ZnIn2SnO6 (R3) by HSE06 hybrid DFT -> theoretical minimum direct energy gap 3.07 eV, theoretical band-gap energy (incl. SOC) 3.04 eV, density ρ 7.03 g cm⁻³, E_compound − E_competing phases 45 meV per atom
Al4SiC4 (Pnma) by HSE06 hybrid DFT -> theoretical minimum direct energy gap 2.07 eV [expt.: Al4SiC4 (hexagonal wurtzite-type Al4SiC4, P63mc): smallest direct gap 3.2 eV (phase modulated spectroscopic ellipsometry)]
Sn5(AsO4)3F (P63/m) by HSE06 hybrid DFT -> theoretical minimum direct energy gap 3.83 eV
Pb2SiSe4 (P2_1/c) by HSE06 hybrid DFT -> theoretical minimum direct energy gap 2.44 eV, theoretical band-gap energy (incl. SOC) 2.14 eV
CaSi2B2O8 (P-1) by HSE06 hybrid DFT -> theoretical minimum direct energy gap 8.41 eV
Na2BrCl (R-3m) by HSE06 hybrid DFT -> theoretical minimum direct energy gap 5.60 eV
PbSb2O6 (P-31m) by HSE06 hybrid DFT -> theoretical minimum direct energy gap 3.86 eV, theoretical band-gap energy (incl. SOC) 3.33 eV, density ρ 6.84 g cm⁻³, E_compound − E_competing phases -108 meV per atom [expt.: optical gap 3.54 eV (taking the edge as indirect, at an unstated temperature, by diffuse reflectance, on a powder)]
Sc3GaO6 (R-3) by HSE06 hybrid DFT -> theoretical minimum direct energy gap 6.37 eV, theoretical band-gap energy (incl. SOC) 6.26 eV
Ba2YInTe5 (Cmc21) by HSE06 hybrid DFT -> theoretical minimum direct energy gap 1.45 eV, theoretical band-gap energy (incl. SOC) 1.18 eV [expt.: band gap 1.36 eV (powder, diffuse reflectance)]
SrBiSbO6 (P312) by HSE06 hybrid DFT -> theoretical minimum direct energy gap 3.44 eV
SrBe3O4 (P-62c) by HSE06 hybrid DFT -> theoretical minimum direct energy gap 5.74 eV
Ca3MgO4 (Cmmm) by HSE06 hybrid DFT -> theoretical minimum direct energy gap 5.67 eV
MgTa2O6 (P42/mnm), no spin by r2SCAN meta-GGA -> theoretical minimum direct energy gap 3.44 eV [expt.: MgTa2O6 (P42/mnm): band gap 4.28 eV (absorption edge in optical transmission)]
AgMg2GaS4 (Pmn2_1) by HSE06 hybrid DFT -> theoretical minimum direct energy gap 3.43 eV, theoretical band-gap energy (incl. SOC) 3.42 eV
cubic antiperovskite Ba3SbN by HSE06 hybrid DFT -> theoretical minimum direct energy gap 0.53 eV, theoretical band-gap energy (incl. SOC) 0.50 eV
Sr2HoBiO6 (P2_1/c) by HSE06 hybrid DFT (remark: 4f levels left out) -> theoretical minimum direct energy gap 4.01 eV